Simulation summary

With r2SCAN+rVV10, we obtain for K$_{2}$AgBi (space group Cmcm, orthorhombic) a formation energy of -0.4 eV/atom.
With r2SCAN, we obtain for Hf$_{3}$ZrH$_{4}$ (space group Cmmm, orthorhombic) a magnetic moment of 0.0 μB/atom.
With r2SCAN, we obtain for TeO$_{2}$ (space group P3$_{1}$21, trigonal) a highest vibration at Γ, without the longitudinal shift of 770 cm⁻¹, a strongest Raman line between 120 and 400 cm⁻¹ of 389 cm⁻¹, a scattering efficiency of the strongest Raman line between 120 and 400 cm⁻¹ of 680.5 10⁻⁹ per cm and steradian, a scattering efficiency of all the Raman lines between 120 and 400 cm⁻¹, longitudinal ones aside of 823.9 10⁻⁹ per cm and steradian and a share of the strongest Raman line between 120 and 400 cm⁻¹ in the spectrum's area of 36 %. Measurements on TeO2 (alpha-TeO2 tetragonal, P41212) find a highest zone-centre phonon of 784 cm⁻¹ (single crystal, polarized Raman).
Calculations on Sr$_{3}$AsN (space group P6$_{3}$/mmc, hexagonal) with r2SCAN yield an electron effective mass of 0.18 m_e.
With time-dependent LDA, we obtain for AcAl$_{3}$S$_{6}$ (space group R3, rhombohedral) a main peak of electron energy loss by TDDFT of 19.7 eV.
With r2SCAN, we obtain for B19 MoRh (space group Pmma) a density of 11.40 g/cm³, an energy above competing phases of 0 meV/atom, a cohesive energy of 5.73 eV/atom and a states at Fermi level of 0.74 per eV per atom.
With r2SCAN, we obtain for BaAlSn (space group P$\bar{6}$m2, hexagonal) a density of 4.81 g/cm³, an energy above competing phases of 15 meV/atom, a cohesive energy of 3.53 eV/atom and a states at Fermi level of 0.45 per eV per atom.
Calculations on CsRb(N$_{3}$)$_{2}$ (space group P4/m, tetragonal) with HSE06 yield a computed least direct gap of 5.45 eV and a computed band gap with spin-orbit coupling of 5.44 eV.
With PBEsol, we obtain for PdGe$_{2}$ (space group Pnnm, orthorhombic) a formation energy of -0.3 eV/atom.
With r2SCAN, from the optical spectrum, we obtain for AgBrCl (space group P-1) (wavelength: 633, thickness: 10) a plasma energy of the free electrons of 3.34 eV.
With phonons alone in r2SCAN, at 300 K, we obtain for Hf$_{2}$SnB$_{3}$ (space group P$\bar{6}$m2, hexagonal) a mean free path of electrons at 300 K in r2SCAN of 22.3 nm.
With r2SCAN, we obtain for Zr$_{5}$Sn$_{3}$S (space group P6$_{3}$/mcm, hexagonal) a volume of 21 Å³/atom.
With rev-vdW-DF2, we obtain for Na$_{2}$PtBr$_{4}$ (space group P4/mmm, tetragonal) a magnetic moment of 0.0 μB/atom.
Calculations on Sn$_{2}$BrCl$_{3}$ (space group P2$_{1}$/m, monoclinic) with r2SCAN+rVV10 yield a magnetic moment of 0.0 μB/atom.
With a calculation of effective masses (r2SCAN on HSE06's structure, without spin-orbit coupling), we obtain for RbScO2 (space group R-3m) a hole mass in the lightest direction of 1.81 mₑ, a hole mass in the heaviest direction of 2.53 mₑ, a holes' distance to the next band at their edge of 0.00 eV, an electrons' least distance to the next band, among the states near their edge of 2.06 eV and a holes' least distance to the next band, among the states near their edge of 0.00 eV.
Calculations on GdMnOsH$_{6}$ (space group F$\bar{4}$3m, cubic) (element: H) with r2SCAN, harmonic yield a root-mean-square displacement of H along one axis at 298 K by r2SCAN of 0.220 Å.
Calculations on xenotime-type LaPO$_{4}$ (temperature: 300) with r2SCAN yield a lattice thermal conductivity in its best direction at 300 K by the Boltzmann equation in r2SCAN of 13.82 W/(m K), a lattice thermal conductivity in r2SCAN at 300 K in the worst direction of 9.34 W/(m K), a ratio of the lattice thermal conductivity in r2SCAN at 300 K in the best direction to that in the worst of 1.5, a mean lattice thermal conductivity with one isotope of each element at 300 K by the Boltzmann equation in r2SCAN of 10.86 W/(m K), a mean width of the phonons, as a share of their frequency, in r2SCAN at 300 K of 1.1 % and a share of the lattice thermal conductivity that is tunnelling between modes at 300 K by the Boltzmann equation in r2SCAN of 2 %.
Calculations on ZnBr$_{2}$ (space group P3$_{1}$21, trigonal) (temperature: 300) with Boltzmann equation in r2SCAN yield a mean lattice thermal conductivity in r2SCAN at 300 K of 0.37 W/(m K).
Calculations on LaOS (space group Cmce, orthorhombic) with r2SCAN yield a bulk modulus of 93 GPa.
With r2SCAN+rVV10, we obtain for AgCuThTe$_{3}$ (space group Cmcm, orthorhombic) a formation energy of -0.7 eV/atom.
Calculations on NbMoSn (space group Cmcm, orthorhombic) with r2SCAN yield a volume of 18 Å³/atom.
Calculations on TiNbCN (space group R3m, rhombohedral) with PBEsol with the coupling to phonons yield a Sommerfeld coefficient γ of 4.97 mJ/(mol K²).
Calculations on BaB$_{6}$ (space group Pm$\bar{3}$m, cubic) with r2SCAN yield a computed band gap of 0.0 eV.
With r2SCAN, of the electrons alone, we obtain for Rb$_{3}$V$_{5}$O$_{14}$ (space group P31m, trigonal) a birefringence of 0.499 and a refractive index of 2.042.